Simulation summary

Within r²SCAN, trigonal Ni2AuInSb (space group P3m1, No. 156) is found to have a formation enthalpy of -0.2 eV per atom. triclinic NiPdF10 (space group P-1, No. 2) was studied in rev-vdW-DF2, where its formation enthalpy equals -1.1 eV per atom. RuGa2 (space group Fddd) was studied in TM (remark: doubtful: the cell isn't fully relaxed), where its formation enthalpy equals -0.5 eV per atom. When it is measured, the formation enthalpy is -123 kJ/mol (powder, high-temperature direct synthesis calorimetry). hexagonal Mg2Ga (space group P6_3/mmc, No. 194) was studied in GGA-PBEsol, where its formation enthalpy equals -0.1 eV per atom. In the lab, Mg2Ga (P-62c) shows a formation enthalpy of -35.1 kJ/mol (referred to solid Mg and solid Ga). monoclinic Sn4PtS9Se (space group Cm, No. 8) was studied in r2SCAN+D3(BJ), where its formation enthalpy equals -0.6 eV per atom. monoclinic MnNb2S6 (space group C2/m, No. 12) was studied in r2SCAN+rVV10 (remark: not the ground state), where its formation enthalpy equals -1.1 eV per atom. monoclinic Al3In2NAs3Sb (space group Cm, No. 8) was studied in GGA-PBEsol, where its formation enthalpy equals -0.2 eV per atom. tetragonal LaYNb2O8 (space group I-4, No. 82) was studied in HSE, where its formation enthalpy equals -3.3 eV per atom. monoclinic Ca2ZrSnN4 (space group P2/m, No. 10) was studied in HSE (remark: doubtful: it includes the strain energy of another functional's geometry), where its formation enthalpy equals -1.0 eV per atom. Within GGA-PBEsol, tetragonal PdCo2Ge2 (space group P4/mbm, No. 127) is found to have a formation enthalpy of -0.3 eV per atom. Within PET-OMAD-S (machine-learned potential), YCuHf2N4 (space group Cmcm) is found to have a formation enthalpy of -1.5 eV per atom. CrPdAs (space group Pnma) was studied in r²SCAN (remark: doubtful: it includes the strain energy of another functional's geometry), where its formation enthalpy equals -0.3 eV per atom. MgCdRh8Zn4Ge2 (space group I4/mmm) was studied in r²SCAN, where its formation enthalpy equals -0.5 eV per atom. Within DFT-LDA, orthorhombic Ti3MoC3 (space group Cmcm, No. 63) (remark: doubtful: it includes the strain energy of another functional's geometry) is found to have a formation enthalpy of -0.7 eV per atom. tetragonal Rh5Pt2 (space group I4/mmm, No. 139) was studied in SevenNet-0 (machine-learned potential), where its formation enthalpy equals 0.0 eV per atom. tetragonal Sc5Bi4Se (space group I4/mmm, No. 139) was studied in optPBE-vdW (remark: doubtful: it includes the strain energy of another functional's geometry), where its formation enthalpy equals -0.9 eV per atom. Within r²SCAN, tetragonal ordered InP0.8Sb0.2 (space group I-4, No. 82) is found to have a formation enthalpy of -0.3 eV per atom. Within r2SCAN+D3(BJ), rhombohedral ordered Mg0.2Cd0.8S0.6Se0.4 (space group R3m, No. 160) is found to have a formation enthalpy of -1.0 eV per atom. Within r²SCAN, Sn3Si2 (space group R3m) is found to have a formation enthalpy of 0.1 eV per atom. tetragonal TiTaWAl (space group P4mm, No. 99) was studied in r²SCAN, where its formation enthalpy equals -0.3 eV per atom. orthorhombic Mg3Zr3Sc (space group Cmcm, No. 63) was studied in GGA-PBEsol, where its formation enthalpy equals 0.0 eV per atom. triclinic LaY5AsP5 (space group P1, No. 1) was studied in BEEF-vdW (remark: doubtful: it includes the strain energy of another functional's geometry), where its formation enthalpy equals -1.6 eV per atom. Within r²SCAN, hexagonal InGaO3 (space group P6_3/mmc, No. 194) is found to have a formation enthalpy of -2.0 eV per atom. Within SG4, monoclinic Ba3In2As3P (space group Cm, No. 8) (remark: doubtful: it includes the strain energy of another functional's geometry) is found to have a formation enthalpy of -0.8 eV per atom. Within PET-MAD-S 1.6 (machine-learned potential), tetragonal IrPb4 (space group P4/nbm, No. 125) is found to have a formation enthalpy of 0.0 eV per atom. Within r2SCAN+SOC, RuPt3 (space group P4/mmm) is found to have a formation enthalpy of 0.0 eV per atom. Within HSE, tetragonal TiTa2Si2 (space group P4/mbm, No. 127) (remark: doubtful: it includes the strain energy of another functional's geometry) is found to have a formation enthalpy of -0.8 eV per atom. trigonal TaMoSi2C4 (space group P3m1, No. 156) was studied in PET-OMat-S (machine-learned potential), where its formation enthalpy equals 0.1 eV per atom. Within r²SCAN, tetragonal NaTaN2 (space group I-42d, No. 122) is found to have a formation enthalpy of -1.1 eV per atom. hexagonal BaIr (space group P6_3/mmc, No. 194) was studied in HSE (remark: doubtful: it includes the strain energy of another functional's geometry), where its formation enthalpy equals -0.2 eV per atom. Within GGA-PBEsol, monoclinic YRuO4 (space group P2_1/c, No. 14) is found to have a formation enthalpy of -2.1 eV per atom. rhombohedral HCoO2 (space group R-3m, No. 166) was studied in r2SCAN+rVV10, where its formation enthalpy equals -1.3 eV per atom.